Calculations on Cs₅P₂Br₂ in No. 64 with r2SCAN+rVV10 yield a magnetic moment of 0.11 μ_B/atom.
With r2SCAN+U, we obtain for Ag4Cu2F9 in C2/c a magnetic moment of 0.20 μ_B/atom.
With r2SCAN+U, we obtain for Ca2MnTaO6 in P21/m a magnetic moment of 0.00 μ_B/atom.
Calculations on Ni₄Fe₂Ca₃ in No. 12 with r²SCAN yield a magnetic moment of 0.00 μ_B/atom.
With r2SCAN+U, we obtain for Li2MgMn3O8 in P4332 a magnetic moment of 0.64 μ_B/atom. Measurements on it find a net moment of 0.643 μB/atom (roughly, at 1.8 K, by magnetisation measurements, on a polycrystal).
Calculations on Mg₂Sr₁₃ in No. 2 with r²SCAN yield a magnetic moment of 0.07 μ_B/atom.
With r²SCAN, we obtain for Fe2PdPt4Cu in P4mm a magnetic moment of 0.96 μ_B/atom.
With r²SCAN, we obtain for Ga₂PdY₈ in No. 12 a magnetic moment of 0.00 μ_B/atom.
Calculations on MoV₄Sb₄ in No. 87 with r²SCAN yield a magnetic moment of 0.00 μ_B/atom.
Calculations on fluckite (CaMn(HAsO₄)₂·2H₂O) with r2SCAN+U+rVV10 yield a magnetic moment of 0.00 μ_B/atom.
Calculations on BaV2SbO8 in P-3 with r2SCAN+U yield a magnetic moment of 0.07 μ_B/atom.
Calculations on MnCo₂NiTe₆ in No. 146 with r²SCAN yield a magnetic moment of 0.54 μ_B/atom.